First-principles data

compound	symmetry	case	measured	functional	remark	result
Ni$_{2}$Zr$_{2}$Sc(001)	No. 12	non-spin-polarized	-	r²SCAN	-	surface energy σ 1.63 J/m²
Ti$_{8}$C$_{7}$	No. 225	-	-	r²SCAN	-	bulk modulus B 238 GPa
Al$_{3}$PtPd$_{3}$Ge	No. 146	-	-	r²SCAN	-	theoretical density 9.50 g cm⁻³; ΔE vs. competing phases 38 meV atom⁻¹; atomisation energy per atom 4.90 eV/atom; DOS at E$_{F}$ 0.22 per eV per atom
Cr2B	I4/mcm	-	volume = 9.67 Å³/atom (diffraction)	r²SCAN	-	cell volume per atom 9.2 Å^3/atom
Al$_{3}$Si$_{7}$C$_{8}$N$_{2}$	No. 115	-	-	r²SCAN	-	theoretical density 3.16 g cm⁻³; ΔE vs. competing phases 72 meV atom⁻¹; atomisation energy per atom 6.18 eV/atom; DOS at E$_{F}$ 0.06 per eV per atom
Be$_{7}$HgTe$_{8}$	No. 111	-	-	r²SCAN	-	calculated band-gap energy 1.77 eV
In$_{2}$BiTe$_{4}$	No. 87	-	-	r²SCAN+rVV10	with most of the surface rearranged	equilibrium crystal shape (ECS) elongation 1.26; equilibrium crystal shape (ECS) flatness 1; mean specific surface energy of the Wulff polyhedron 0.34 J/m²; formation energy of a 5 nm nanoparticle -0.200 eV/atom; equilibrium morphology sphericity 0.94
Li2Hg3Cd6SnTe4Se8	P-4	-	-	DD-RSH-CAM with spin-orbit coupling	-	calculated DD-RSH-CAM E$_{g}$(min. direct) − E$_{g}$(fundamental) 0.00 eV
V$_{6}$Fe$_{5}$MgO$_{24}$	No. 1	-	-	r²SCAN+U	-	shear modulus 42 GPa; tensile modulus 109 GPa
ThCu$_{2}$Te$_{3}$	No. 63	-	-	r²SCAN+rVV10	-	shear modulus 29 GPa; tensile modulus 76 GPa
Ni9Be2Ge4	I-42m	-	-	r²SCAN	-	total magnetic moment per atom 0.00 μB/atom
eta-Sn$_{4}$Au	No. 68	-	-	r²SCAN	-	bulk modulus B 61 GPa
MnHgTe$_{3}$O$_{12}$	No. 13	-	-	r²SCAN+U	-	theoretical density 5.84 g cm⁻³
copper chromate(120)	No. 11	-	-	r²SCAN+U+rVV10	-	surface energy σ 0.60 J/m²
TiBiNaO$_{4}$	No. 14	-	-	r²SCAN+rVV10	-	electron density-of-states effective mass 3.19 m0; density of states effective mass of holes m$_{dh}$ 9.91 m0; smallest vertical gap to the next band up among states near the conduction band edge 0.00 eV; minimum directional electron effective mass 0.84 m0; energy separation between the CBM and the opposite-spin conduction band edge 0.00 eV; energy separation to the next conduction band at the CBM 0.00 eV
Ti5Cu4	I4/mmm	-	-	r²SCAN	-	bulk modulus B 139 GPa
β-aluminium telluride	-	-	Al2Te3 (phase not stated): band gap = 2.5 eV	HSE	-	calculated band-gap energy 2.45 eV
Cd$_{2}$HgF$_{6}$	No. 71	-	-	r²SCAN+rVV10	-	theoretical density 7.51 g cm⁻³; ΔE vs. competing phases 5 meV atom⁻¹; atomisation energy per atom 3.20 eV/atom
B2 barium sulphide	-	-	bulk modulus = 21.4 GPa (8-coordinate, high-pressure phase)	r²SCAN	-	bulk modulus B 50 GPa
VPd$_{7}$Zn$_{7}$KF$_{48}$	No. 1	-	-	r²SCAN0	-	cell volume per atom 12.4 Å^3/atom
CrRb$_{3}$Se$_{4}$(120)	No. 62	-	-	r²SCAN+rVV10	perhaps lowered by a distortion	surface energy σ 0.34 J/m²
MnIn2I4	I-42m	(110) surface	-	r²SCAN+U+rVV10	-	VBM depth below vacuum 5.56 eV
Bi$_{3}$Pt$_{2}$Br$_{2}$	No. 166	-	-	r²SCAN+D4	-	shear modulus 8 GPa; tensile modulus 22 GPa
Ga$_{2}$Au$_{9}$Ag$_{4}$	No. 157	-	-	r²SCAN	-	shear modulus 16 GPa; tensile modulus 47 GPa